Simulation summary

compound  space group  case  functional  remark  result  experimental value
Zn4CBr4  I4/mmm  -  LDA  doubtful: it includes the strain energy of another functional's geometry  ΔEf -0.09 eV atom⁻¹  -
AlB2-type NbB2  #191  -  r²SCAN+rVV10  -  stiffness matrix element C13 196.9 GPa; stiffness matrix element C33 444.0 GPa; stiffness matrix element C44 214.9 GPa; Poisson's ratio from the Hill-averaged bulk and shear moduli 0.222; polycrystalline P-wave velocity 9.162 km s⁻¹; transverse acoustic velocity vT in polycrystalline form 5.475 km s⁻¹  -
ordered Sn0.25Si0.75C  #215  -1.2% uniaxial strain along [111]  HSE06@PBE  -  computed energy gap 2.43 eV  -
FeCoPt2  #47  -  revPBE  -  DOS within ~0.2 eV of EF 0.955 states/eV per atom; average Fermi velocity 3.232 10⁵ m/s; spin polarisation of the electronic states near the Fermi level -58.90 %; highest spin magnetic moment among all atomic sites 2.974 μ_B  -
zinc-blende HgSe  #216  -1.2% biaxial strain in the (111) plane  PET-MAD-S 1.6 (machine-learned potential)  -  strain energy 1.927 meV atom⁻¹; direction-averaged in-plane stress σip (positive for tension) -0.854 GPa  -
Ga5BN4Sb2  P3m1  -  optB88-vdW  -  atomic volume 16.0 Å3/atom  -
Ti2CoCu  #123  +1% biaxial strain in the (100) plane  SevenNet-0 (machine-learned potential)  -  strain energy 0.004 meV atom⁻¹; direction-averaged in-plane stress σip (positive for tension) -0.055 GPa  -
RuIrGeSi  #99  +0.5% biaxial strain in the (001) plane  optB88-vdW  -  DOS within ~0.2 eV of EF 0.570 states/eV per atom; average Fermi velocity 4.230 10⁵ m/s; strain energy 0.875 meV atom⁻¹; direction-averaged in-plane stress σip (positive for tension) 1.505 GPa  -
ScLuGa2O6  P-3m1  on the lattice of ScLuAl2O6  GGA-PBE  -  hole eff. mass (directional harmonic avg.) 1.068 m0  -
ScAlN2  R-3m  -  vdW-DF-cx  -  computed energy gap 0.78 eV  -
CuBiF4  #65  at 8 GPa  GGA-PBE  -  atomic volume 14.7 Å3/atom  -
SnO2  #87  -  HSE06@PBE  -  computed smallest valence-to-conduction band gap at the same k-point 3.392 eV  SnO2 (P42/mnm): band gap 3.5 eV (approximate)
MoHfS4  #187  -  rVV10  -  ΔEf -1.15 eV atom⁻¹  -
Al3PAs2  Imm2  -  revPBE  -  atomic volume 23.0 Å3/atom  -
MgMnTe2  #8  -  GGA-PBEsol  -  ΔEf -0.38 eV atom⁻¹  -
ordered Sc0.5In0.25Al0.25N  #123  -  GGA-PBE  -  atomic volume 11.3 Å3/atom  -
Au3Ag3Sn2  #38  -  MACE-MPA-0 (machine-learned potential)  -  isotropic shear modulus μ (Hill approximation) 12.14 GPa; Young's modulus (Voigt–Reuss–Hill average) 34.56 GPa  -
AlB3N4  #187  -  HSE06  -  computed energy gap 3.85 eV  -
Ag2ZnC4N4S4  C2/c  -1.5% uniaxial strain along [100]  GGA-PBEsol  -  largest C–ligand distance in the first coordination shell 1.178 Å; average Poisson strain 0.738 %  -
LaZrBr2  #160  +0.5% biaxial strain in the (0001) plane  LDA  -  computed energy gap 0.00 eV  -
wurtzite InN  #186  +1.5% biaxial strain in the (10-10) plane, other dimensions held  GGA-PBEsol  -  computed energy gap 0.00 eV  unstrained InN (P63mc): band gap 0.7 eV (photoluminescence)
Cu4Ag2GaSn  Amm2  -1% biaxial strain in the (010) plane  r²SCAN  -  largest Ag–ligand distance in the first coordination shell 3.196 Å; strain along the (010) plane normal 1.827 %  -
Mo6PtAl  #200  +0.8% biaxial strain in the (110) plane  GGA-PBEsol  doubtful  DOS within ~0.2 eV of EF 0.611 states/eV per atom  -
SnPtSe4  -  sheet, +2% biaxial strain in its plane  GGA-PBEsol  -  ionization potential (IP) 5.58 eV  -
Sb4N3F3  C2/m  -  GGA-PBE  -  ΔEf -0.58 eV atom⁻¹  -
wurtzite CdSe  -  -  GW (G0W0 from PBE)  -  computed smallest valence-to-conduction band gap at the same k-point 1.285 eV  band gap 1.73 eV (bulk)
Pb2TiNbO6  #123  -  GGA-PBE  -  DOS within ~0.2 eV of EF 0.254 states/eV per atom; spin polarisation of the electronic states near the Fermi level 2.80 %; highest spin magnetic moment among all atomic sites 0.076 μ_B  -
cubic antiperovskite La3AlN  -  -  MS2  -  DOS within ~0.2 eV of EF 0.475 states/eV per atom  -
LiAuSb  #131  -  LDA  -  DOS within ~0.4 eV of EF 0.392 states/eV per atom; relative energy E_rel (reference: F-43m ordering) 79.52 meV atom⁻¹  -
Be4EuZn4Al4  #12  -  PBE+U  -  atomic volume 15.5 Å3/atom  -
ordered K0.5Na0.5F  #166  -  GGA-PBEsol  -  ΔEf -2.67 eV atom⁻¹  -
H2FeSeO5  #15  -  HSE06  -  computed energy gap 2.11 eV  -